Formula; Space group; Case; expt.; Functional; Remark; Result
HgZn3SSe3; P3m1, no. 156; -; -; DFT (r2SCAN); -; electron band mass 0.10 m₀
Cd4MgSe5; R-3m, no. 166; at the lattice parameters of Ca4MgSe5; -; mBEEF; -; calculated bandgap 0.4 eV
Sr2Cu2HfSe5; C2/m, no. 12; -; -; MACE-MPA-0 (machine-learned potential); -; K0 44 GPa
CdSiN2; I-42d, no. 122; (001)-plane biaxial strain: -2.25%, cell clamped out of plane; -; hybrid DFT (HSE06); -; calculated bandgap 3.3 eV
K3LaTb2S6; C2/m, no. 12; -; -; DFT (r2SCAN); -; total magnetic moment per atom 1.0 μ_B/atom
Cs2PbF6; P-3m1, no. 164; -; -; vdW-DF3-opt2; -; enthalpy of formation -2.6 eV per atom
BaPtGe3; I4mm; -; -; WC; -; electronic DOS in a window of about ±0.2 eV centered on the Fermi energy 0.348 states/eV per atom
Pb2SnSeTe2; C2, no. 5; -; -; DFT (r2SCAN); -; cell volume per atom 32 Å3/atom
Ge3C; R3m, no. 160; -; -; PET-OMAD-S (machine-learned potential); without LO-TO splitting; highest Γ-point phonon frequency 612 cm-1
NbW2VC4; Cmm2, no. 35; -; -; DFT (r2SCAN); -; cell volume per atom 10 Å3/atom
Y3N2; R-3m, no. 166; -; -; HISS; -; calculated bandgap 0.0 eV
Ag2SiSn; P4/mmm, no. 123; -; -; HISS; -; calculated bandgap 0.0 eV
Ta4Nb2Mo5W; I4/mmm; -; -; DFT (LDA); -; electronic DOS in a window of about ±0.4 eV centered on the Fermi energy 0.721 states/eV per atom
Hf3InN; Pm-3m, no. 221; -; -; PET-OMat-S (machine-learned potential); -; K0 141 GPa
CaPtGe; Imm2; -; -; DFT (r2SCAN); -; "lattice constant a 4.336 Å; unit-cell parameter b 7.321 Å; c-axis lattice parameter 7.475 Å; mass per unit volume 8.615 g/cm³; avg. NN distance rNN 2.696 Å; minimum distance from Pt to its nearest neighbors 2.528 Å"
Al4BAs3Sb2; R3m, no. 160; at 1 GPa; -; DFT (r2SCAN); without LO-TO splitting; highest Γ-point phonon frequency 624 cm-1
Ti2WIn; P4/mmm, no. 123; +3% strain along the [110] axis, no transverse cell relaxation; -; PET-OMat-S (machine-learned potential); -; "elastic strain energy 11.81 meV/atom; stress along the uniaxial loading direction (positive for tension) 6.844 GPa"
LaPd4Zn; Cmmm, no. 65; (100)-plane biaxial strain: -4.5%, cell clamped out of plane; -; HISS; without LO-TO splitting; highest Γ-point phonon frequency 300 cm-1
Co3Ag2Ru3; P3m1, no. 156; -; -; DFT (LDA); not the ground state; "electronic DOS in a window of about ±0.2 eV centered on the Fermi energy 1.319 states/eV per atom; electron spin polarization in an energy window around EF -2.19 %; max. atomic spin moment ms 1.410 μ_B"
Hf3Ir2Cu; P4/mmm, no. 123; -; -; DFT-PBEsol; without LO-TO splitting; highest Γ-point phonon frequency 163 cm-1
AlGa; P-6m2; -; -; DFT (r2SCAN); doubtful; average Fermi velocity 15.86 10⁵ m/s
In2Al3As4P; R3m; -; -; DFT-PBEsol; -; electron band mass 0.07 m₀
Cs3Cu3As2; R-3m, no. 166; -; -; r²SCAN+rVV10; -; orientationally averaged effective hole mass (harmonic average) 1.015 m₀
ScYPtGa; Amm2, no. 38; -; -; DFT-PBEsol; -; bulk resistivity at room temperature 81 micro-ohm cm
Sr5Se4Te; I4/m, no. 87; -; -; PET-MAD-S 1.6 (machine-learned potential); -; enthalpy of formation -2.3 eV per atom
MgZn2O3; I-4m2, no. 119; (001)-plane biaxial strain: +2%; -; PBEsol on HSE06 bands with spin–orbit coupling; -; "one-third of the trace of the electron mobility tensor at 300 K 246.5 cm²/(V s); average in-plane electron mobility at 300 K (strain plane) 249.9 cm²/(V s); electron mobility μ⊥ (perpendicular to the strained plane, T = 300 K) 239.8 cm²/(V s)"
Ba2PtZn; Amm2, no. 38; -; -; DFT-PBEsol; -; bulk resistivity at room temperature 49 micro-ohm cm
Ca2PtGaO6; R-3; at 12 GPa; -; DFT-PBEsol; without LO-TO splitting; highest Γ-point phonon frequency 793 cm-1
zirconium orthogermanate; Cmmm, no. 65; -; ZrGeO4 (I41/a): volume = 10.41 Å³/atom (diffraction); SevenNet-l3i5 (machine-learned potential); -; cell volume per atom 12 Å3/atom
Pt2Co3; R-3m; -; -; DFT (r2SCAN); -; "electronic DOS in a window of about ±0.2 eV centered on the Fermi energy 0.788 states/eV per atom; electron spin polarization in an energy window around EF -60.47 %; G_VRH 106.9 GPa; polycrystalline Young's modulus (Hill) 278.4 GPa; elastic tensor component C11 422.2 GPa; elastic tensor component C12 154.9 GPa"
Sn2Se3Te; P3m1, no. 156; -; -; rVV10; -; lowest q = 0 optical phonon frequency ν_opt (minus sign if imaginary) 22.50 cm-1
Rh5Ni; P4/mmm; +2% uniaxial strain along [001]; -; hybrid DFT (HSE06); -; cell volume per atom 13 Å3/atom